Computed values

hexagonal Hf2Zr3MoN6 in P-62m, hexagonal by LDA -> ΔE_f -1.91 eV per atom
orthorhombic Al2GaBAs4 in Pmm2, orthorhombic by PBEsol+D4 -> aggregate compressional wave velocity V_P 5.750 km/s, transverse acoustic velocity v_T in polycrystalline form 3.312 km/s, elastic-constant Debye temperature T_D 404.3 K
Ba2MnO2Cl2 in I4/mmm, on the lattice of Sr2MnO2Cl2 by r2SCAN+rVV10 -> lowest zone-centre optic mode frequency (negative when imaginary) 83.74 cm^-1
elemental bismuth-I, -1.6% biaxial strain in the (11-20) plane by HSE12 -> volume per atom 35.3 A^3/atom [observed: unstrained Bi (R-3m): volume = 35.07 Å³/atom (78 K, diffraction)]
orthorhombic MgZn3Se3Te in Amm2, orthorhombic, -1.5% biaxial strain in the (001) plane by r2SCAN -> distance from magnesium to the furthest atom in its first coordination sphere 2.588 Å, relative change in the (001) interplanar spacing 1.770 %
cubic Sr6SnSiO2 in Fm-3m, cubic by optPBE-vdW (remark: doubtful: the cell and its end members may not have kept one structure) -> mixing enthalpy with respect to Pm-3m Sr3SnO and Pm-3m Sr3SiO 4.283 meV per atom
tetragonal AgCuCdGeS4 in I-4, tetragonal by PBEsol -> hole conductivity effective mass (directional harmonic mean) 0.196 mₑ, G_H 22.98 GPa, VRH Young's modulus 62.42 GPa, elastic stiffness c11 94.51 GPa, elastic stiffness c12 66.83 GPa, elastic stiffness c13 62.89 GPa
monoclinic Ag2InGaSe2Te2 in C2, monoclinic by HSE06 -> volume per atom 29.5 A^3/atom
Nb6InSn in Pm-3, +2% uniaxial strain along [001] by optB88-vdW -> mean density of states in a window of roughly ±0.2 eV centred on E_F 1.431 states/eV per atom
orthorhombic Sr4SeTe3 in Cmmm, orthorhombic by WC -> volume per atom 34.6 A^3/atom
orthorhombic BeCd4STe4 in Imm2, orthorhombic by PBEsol -> volume per atom 29.3 A^3/atom
CdCu6Si in P-6m2 by r2SCAN -> volume per atom 12.6 A^3/atom
tetragonal MgCd4Te5 in I-4m2, tetragonal, -3% biaxial strain in the (001) plane, other dimensions held by TASK -> calculated band gap 2.42 eV
trigonal BaPtTeO6 in P312, trigonal by AM05 -> mean high-frequency relative permittivity 4.314, mean long-wavelength refractive index 2.077, n_e − n_o -0.376
orthorhombic ScGaAl2N4 in Cmmm, orthorhombic, +2% biaxial strain in the (100) plane, other dimensions held by B3PW91 -> calculated band gap 3.80 eV
orthorhombic MgBeO2 in Pmc21, orthorhombic by r2SCAN -> calculated band gap 5.35 eV